Calculations on tetragonal silver cadmium gallium oxide AgCd2GaO4 (#121) with HSE06 yield a computed band gap of 1.12 eV.

With the learned potential PET-MAD, at its own relaxed structure and not DFT's, we obtain for rhombohedral intermetallic LiSn (#148) a V0 (MLIP-relaxed structure) of 24.39 Å3/atom, a formation energy ΔEf with structures relaxed and evaluated by a machine-learned interatomic potential of -0.318 eV/atom and a ΔE_MLIP vs. competing phases (all phases MLIP-relaxed) of 22 meV/atom. In experiments on LiSn (P2/m), the volume is 20.53 Å³/atom (diffraction). In experiments on LiSn (ζ), the formation enthalpy is -0.364 eV/atom.

With r²SCAN+U, we obtain for monoclinic NiWO4 a calculated density of 7.91 g/cm³ and a ΔE vs. competing phases of -62 meV/atom.

With r2SCAN, we obtain for cubic intermetallic Ti2TcGa (#225) a magnetic moment per atom of 0.00 μB/atom.

With r²SCAN+rVV10, we obtain for CoBr2 (P-3m1) a mean atomic volume of 24.2 Å3/atom.

With PET-OMat, we obtain for orthorhombic cerium iridium boride CeIr2B2 (#70) (temperature: 1200) a mean αL (300–1200 K) from uMLIP molecular dynamics of 8.1 10⁻⁶/K and a max-to-min spread Δα of the unit-cell axial expansivities between 300 and 1200 K in MD simulations using a universal potential of 15.9 10⁻⁶/K.

Calculations on rhombohedral bismuth gallium aluminum oxide Bi2GaAlO6 (#146) with r²SCAN+rVV10 yield a computed band gap of 3.44 eV.

Calculations on hexagonal intermetallic LiHg (#194) with r2SCAN yield a magnetic moment per atom of 0.00 μB/atom.